LiC6O5N2H5 (P21/m): theory against experiment

Volume. In the lab it is 9.64 Å³/atom (293 K, diffraction). Calculations give 8.97 Å³/atom with r2SCAN+rVV10 and 9.11 Å³/atom with r2SCAN+D4.